- Zn3CdS2Se2 [#38]: DFT (PBEsol) (remark: doubtful) static dielectric constant κ 10.1
- SrBaH3Br [#12]: DFT (PBEsol) static dielectric constant κ 11.4
- tetragonal scheelite VBiO4, (001)-plane biaxial strain: -2%: DFT (r2SCAN) static dielectric constant κ 54.1 [measured: unstrained VBiO4 (C2/c): static permittivity = 68 (ceramic, microwave frequency)]
- TeO2 [#5]: DFT (PBEsol) (remark: doubtful: it relaxed to a cell whose proportions differ from the given one's by over 8%) static dielectric constant κ 22.5 [measured: TeO2 (paratellurite, P41212): static permittivity = 23.44 (single crystal, 300 K)]
- Zn4MgTe2Se3 [#8]: DFT (r2SCAN) static dielectric constant κ 9.4
- WMgO4 [#88]: DFT (r2SCAN) static dielectric constant κ 18.8 [measured: WMgO4 (P2/c): static permittivity = 18 (298 K, eps11 component, 5-500 kHz)]
- Ca2CO4 [#62]: DFT (PBEsol) static dielectric constant κ 9.6
- LuTlSSe [P-6m2]: DFT (PBEsol) static dielectric constant κ 23.4
- NbScSr2O6 [#225]: DFT (PBEsol) static dielectric constant κ 235.2
- delafossite AlCuO2 [#166], (10-10)-plane biaxial strain: +1%: DFT (r2SCAN) static dielectric constant κ 9.2 [measured: unstrained AlCuO2 (R-3m): static permittivity = 5.5 (single crystal, along c, polarized infrared reflectance)]
- Al2GeS [#122]: DFT (PBEsol) static dielectric constant κ 14.0
- AlInCdSe3Te [#1], +3.6% axial strain in the [100] direction: DFT (r2SCAN) static dielectric constant κ 9.8
- Cd3MgSeTe3 [#25]: DFT (PBEsol) (remark: doubtful) static dielectric constant κ 10.7
- TiSiC2 [R3m], +2% biaxial strain in the (0001) plane, other dimensions held: DFT (PBEsol) (remark: doubtful) static dielectric constant κ 20.8
- In3YO6 [#146]: DFT (PBEsol) static dielectric constant κ 13.9
- Ag2CuNbTe4 [P-42m]: DFT (PBEsol) static dielectric constant κ 9.4
- ZnMgGeS4 [#82]: DFT (r2SCAN) static dielectric constant κ 7.9
- CsAuCdSe2 [Cmme]: DFT (PBEsol) static dielectric constant κ 11.4
- SiGeN2O [P1]: DFT (r2SCAN) static dielectric constant κ 7.0
- SnO2 [#12]: DFT (PBEsol) static dielectric constant κ 9.0 [measured: SnO2 (cassiterite, P42/mnm): static permittivity = 13 (natural mineral, dielectric-liquid separation method)]
- CuNaC2 [#123], (110)-plane biaxial strain: -1%: DFT (r2SCAN) (remark: doubtful) static dielectric constant κ 6.6
- BaB2PbO6 [#148], (10-10) biaxial strain, ε∥ = +3%, ε⊥ = 0: DFT (PBEsol) static dielectric constant κ 14.2
- SiO2 [#5]: DFT (PBEsol) static dielectric constant κ 3.5 [measured: SiO2 (amorphous): static permittivity = 3.9 (298 K)]
- K2TeSe3 [Cc]: DFT (PBEsol) static dielectric constant κ 10.2
- Sc2MgGeO6 [#146], at the lattice parameters of MgSc2SnO6: DFT (PBEsol) static dielectric constant κ 20.2
- In2CdS4 [#121]: DFT (r2SCAN) static dielectric constant κ 9.0 [measured: In2CdS4 (Fd-3m): static permittivity = 17]
- AlInAg2SeS3 [#1]: DFT (PBEsol) (remark: doubtful) static dielectric constant κ 10.2
- RbCdYBr5Cl [P1], +2% uniaxial strain along [001]: DFT (PBEsol) static dielectric constant κ 7.4
- AlGaSrS4 [#125]: DFT (r2SCAN) static dielectric constant κ 8.4
- Pb4KCs3O6 [#146]: DFT (r2SCAN) static dielectric constant κ 9.5
- GaAl3PAs3 [Cm], -1.5% biaxial strain in the (010) plane, other dimensions held: DFT (PBEsol) static dielectric constant κ 11.8
- AgScBa2O4 [#123]: DFT (r2SCAN) static dielectric constant κ 18.4